DFT results

We ran vdW-DF2 on C2H7N3O2 (P-1) and found that its calculated minimum direct energy gap is 3.662 eV.
When Al3 Ga1 Nb4 Ru4 V4 (P-43m) is calculated with MS-PBEl (remark: doubtful: it includes the strain energy of another functional's geometry), the ΔE_f is -0.48 eV atom⁻¹.
When Br6 Ga1 In1 Mn1 (P312) is calculated with PBEsol, the ΔE_f is -0.84 eV atom⁻¹.
When wurtzite magnesium selenide (ε_[1-100] = -2.25%, uniaxial) is calculated with PBEsol, the V/N is 26.0 Å3/atom.
When Bi2 S2 Se1 (R3m) is calculated with PET-OMAD-S+D3(BJ) (machine-learned potential), the elastic stiffness constant C44 is 34.06 GPa and the ν_VRH is 0.274.
When In2 Ir1 (Fddd) is calculated with optB88-vdW, the density of states within about 0.4 eV of the Fermi energy is 0.571 states/eV per atom.
We ran r2SCAN on Se1 Sn2 Te1 (P-6m2) and found that its density of states within about 0.2 eV of the Fermi energy is 0.147 states/eV per atom and its average v_F is 5.770 10⁵ m/s.
When Co3Zn2 (P4/mmm) is calculated with PBEsol, the V/N is 11.3 Å3/atom.
When C8 Cr1 Ta4 W1 Zr2 (P-1) (+1.5% (001) biaxial strain) is calculated with HSE06, the V/N is 11.4 Å3/atom.
We ran HSE06 on Cd1 Hg1 S4 Zn2 (C2) and found that its V/N is 22.6 Å3/atom.
When Ni2 Pd2 W1 (C2/m) is calculated with OFR2, the density of states within about 0.2 eV of the Fermi energy is 0.809 states/eV per atom.
We ran r2SCAN on Bi1 Na1 O6 Sn2 (P4/mmm) (remark: doubtful) and found that its hole effective mass (harmonic mean over directions) is 1.592 m0.
We ran PBEsol on P1 Zr4 (Pm-3m) and found that its density of states within about 0.2 eV of the Fermi energy is 1.111 states/eV per atom, its shear modulus (VRH average) is 53.27 GPa, its aggregate Young's modulus Y (VRH) is 138.1 GPa, its elastic stiffness constant C11 is 248.6 GPa, its elastic stiffness constant C12 is 45.25 GPa and its elastic stiffness constant C44 is 33.49 GPa.
We ran TPSS on Co1 Nb2 (I4/mcm) and found that its calculated VBM–CBM gap is 0.00 eV.
We ran LDA on Ba2CoAl (R3m) and found that its density of states within about 0.2 eV of the Fermi energy is 1.019 states/eV per atom and its average v_F is 2.175 10⁵ m/s.
In the lab, unstrained C13H6Cl2N3O2 (P21/c) shows a volume of 12.42 Å³/atom (293 K, diffraction). When C13H6Cl2N3O2 (P21/c) (-3% (001) biaxial strain) is calculated with rVV10, the V/N is 11.4 Å3/atom.